Calculated properties

According to r²SCAN, MgCdZn2S4 (No. 82) has a mean atomic volume of 22 Å³/atom.
At the r2SCAN+rVV10+SOC level, FeAsS4 (No. 12) (remark: not the ground state) shows a total magnetic moment per atom of 0.2 μ_B/atom.
According to BLYP, rock salt SnTe (No. 225) (+3% uniaxial strain along [110]) has a calculated band gap of 0.2 eV. When unstrained SnTe (NaCl type, Fm-3m) is measured, the band gap is 0.18 eV (300 K).
At the GGA-PBEsol level, Ga5P2As3 (No. 119) shows a mean atomic volume of 22 Å³/atom.
According to GGA-PBEsol, Gd2O2S (No. 164) (on the lattice of Er2O2S) has a total magnetic moment per atom of 2.8 μ_B/atom.
According to vdW-DF, AlGeSi6 (No. 146) (on the lattice of SnGeSi6) has a calculated band gap of 0.0 eV.
According to PBEsol+D3, KLi2As (No. 59) has a mean atomic volume of 22 Å³/atom.
At the HSE level, SnGe4Pb (No. 156) shows an electronic density of states near the Fermi level (within about 0.2 eV) of 0.058 states/eV per atom.
According to TASK, Ga2AlP2Sb (No. 8) (on the lattice of Ga2AlP2As) has a calculated minimum direct band gap of 1.420 eV.
According to PET-OMat-S (machine-learned potential), Mn2SiMoC4 (No. 156) has a lowest zone-center optical phonon frequency (negative if imaginary) of 61.38 1/cm.
At the r²SCAN level, zinc blende CdS (No. 216) (+2% biaxial strain in the (111) plane) (remark: without LO-TO splitting) shows a highest optical phonon frequency at Γ of 221 1/cm. As measured, CdS (F-43m) has a highest zone-centre phonon of 246 cm⁻¹ (film, 4.1 nm, 100 K, in situ resonant Raman).
At the MEAM (force field) level, PdCu4 (I4/m) (+2.25% uniaxial strain along [001]) shows a lowest zone-center optical phonon frequency (negative if imaginary) of 155.6 1/cm.